First-principles data

Hf₃MoN₄ [Imm2] by PET-OMat-S (machine-learned potential) => shear modulus (Hill average) 145.4 GPa, Young's modulus (Hill average) 368.9 GPa, Poisson's ratio (Hill average) 0.269, longitudinal speed of sound in a polycrystal 6.013 km/s, transverse speed of sound in a polycrystal 3.380 km/s, elastic Debye temperature 500.2 K
In8SeSTe6 [Cmm2], +1.5% uniaxial strain along [010] by DFT (PBE) => volume 33 Å³/atom
SiC [Imm2], -3% biaxial strain in the (001) plane by DFT (PBE) => energy relative to the unstrained cell 24.70 meV/atom, mean in-plane stress, positive in tension -12.19 GPa
CuScSe₂ [I-42d] by DFT (PBE) => formation energy -1.0 eV/atom
CaI₂ [Pnnm], ε = +1.6% along [010], all other strain components zero by HSE06@PBE => computed band gap 4.6 eV; vs experiment: unstrained CaI2 (P-3m1): band gap 6.0 eV
Re [Fm-3m] by DFT (PBE) => volume 15 Å³/atom; vs experiment: Re (P63/mmc): volume 14.71 Å³/atom (diffraction)
rhombohedral InSe, P = 1.5 GPa by vdW-DF2 (remark: without LO-TO splitting) => highest zone-center phonon frequency 206 cm-1; vs experiment: InSe (gamma (layered), R3m) at ambient pressure: highest zone-centre phonon 227 cm⁻¹ (Raman)
AuCuSn8 [C222], -1% uniaxial strain along [010] by DFT (PBE) (remark: doubtful: the k-mesh, or the interpolation on it, may be too coarse) => mean transverse strain 0.306 %
ordered Mg₀.₅Zn₀.₅O [Pm] by DFT (PBE) => computed smallest direct gap 1.739 eV; vs experiment: Mg0.5Zn0.5O (alloy, P63mc): band gap 4.5 eV (film)
LaO₆PbTi₂ [R32] by SCAN (remark: doubtful: it includes the strain energy of another functional's geometry) => formation energy -3.1 eV/atom
Ni₂Pt [C2/m] by DFT (LDA) => density of states within about 0.2 eV of the Fermi level 1.730 states/eV per atom, spin polarisation near the Fermi level -65.51 %, largest spin moment on one atom 0.716 μB
ordered Mg₀.₅Cd₀.₅WO₄ [P2] by RPBE (remark: doubtful) => hole mass (harmonic mean over directions) 2.469 m_e
Co5AgNi4 [P3m1] by EAM (force field) => bulk modulus 155 GPa
stannite Cu₂GeS₄Zn [I-42m] by PET-MAD-S 1.6 (machine-learned potential) => volume 19 Å³/atom
LaYAl2O6 [R32], +3.6% uniaxial strain along [11-20], other dimensions held by DFT (PBEsol) (remark: doubtful: the cells may differ in a second way, such as a distortion that only some of them made, so their differences needn't come from the stated change) => hole mass (harmonic mean over directions) 1.023 m_e, energy relative to the unstrained cell 13.11 meV/atom
ordered Cd₀.₅Zn₀.₅Te [P-4m2] by DFT (PBEsol) => lattice constant a 4.417 Å, lattice constant c 6.297 Å, density 5.853 g/cm³, mean distance to the nearest neighbour 2.678 Å, shortest distance from Cd to another atom 2.785 Å
B2 MnNi by DFT (PBEsol) => volume 12 Å³/atom; vs experiment: volume 13.23 Å³/atom (diffraction)
BLiSe₂ [Cm], P = 10 GPa by DFT (PBEsol) => volume 15 Å³/atom
Ge₃NiPd₃Pt₂ [Pm] by MACE-MPA-0 (machine-learned potential) => lowest optical phonon at the zone centre (negative if imaginary) 55.03 cm⁻¹
ZnTe [P63/mmc] by revTPSS => computed band gap 0.0 eV; vs experiment: ZnTe (phase not stated): band gap 2.26 eV (300 K, direct; zincblende and wurtzite not distinguished)
HfO₄V [P-42₁m] by DFT (PBE) => density of states within about 0.4 eV of the Fermi level 0.358 states/eV per atom, spin polarisation near the Fermi level 97.70 %, largest spin moment on one atom 1.016 μB
face-centered cubic Sn by DFT (LDA) (remark: doubtful) => mean Fermi velocity 14.87 10⁵ m/s
MgCd2ZnO4 [Pm], +1% uniaxial strain along [001] by DFT (PBEsol) => computed smallest direct gap 0.486 eV
PtS₂Se₂Sn [Pm] by LAK => hole mass (harmonic mean over directions) 0.382 m_e